VO(H2PO4)2 (P4/ncc): theory against experiment

Volume: calculated: r2SCAN+U 9.87 Å³/atom | experiment: 10.01 Å³/atom (293 K, diffraction)